Experimentally, undoped C (diamond, Fd-3m) has a band gap of 5.5 eV (bulk). PBE0 predicts that the neutral C_i defect in diamond (carbon) (54-atom supercell) has a computed largest gap near E_F of 2.603 eV, a computed HOMO-LUMO gap of 2.603 eV, a net magnetic moment of the simulation cell (spin only) of 2 Bohr magnetons and a max. atomic spin moment m_s of 0.257 Bohr magnetons.
WC predicts that the (111) surface of AuCu3-type ScIn3 (Pm-3m) (10.3 Å film) has a vacuum work function of 3.94 eV.
PBE predicts that Cu substituting for Ir (site 5 of 6) in Ir11Ni (P-6m2) (9.09% Cu) has a near-Fermi-level density of states (DOS, window half-width ≈ 0.4 eV) of 1.254 states/eV per atom.
PBE+D3(BJ) predicts that a free-standing 2D crystal of Bi2Sb4Se3Te6 (No. 12) (1 monolayer) has a m_e* of 0.10 m_0.
MACE-MPA-0 (machine-learned potential) predicts that Ga2AlBi3 (I-4m2) has a G_VRH of 17.74 GPa, a VRH Young's modulus of 47.03 GPa, a second-order elastic constant C11 of 73.01 GPa, a second-order elastic constant C12 of 25.33 GPa, a second-order elastic constant C13 of 37.36 GPa and a second-order elastic constant C33 of 59.17 GPa.
r²SCAN predicts that the (010) surface of In3P2Sb (No. 44) (19.3 Å thick film) has an E_surf of 0.70 J/m^2.
MACE-MPA-0 (machine-learned potential) predicts that OsRu3GeSn3 (No. 1) has a V/N of 16.7 Å^3/atom.
In experiments on ZnTe (F-43m), the volume is 28.22 Å³/atom (diffraction). PBEsol gives zinc telluride a V/N of 27.9 Å^3/atom.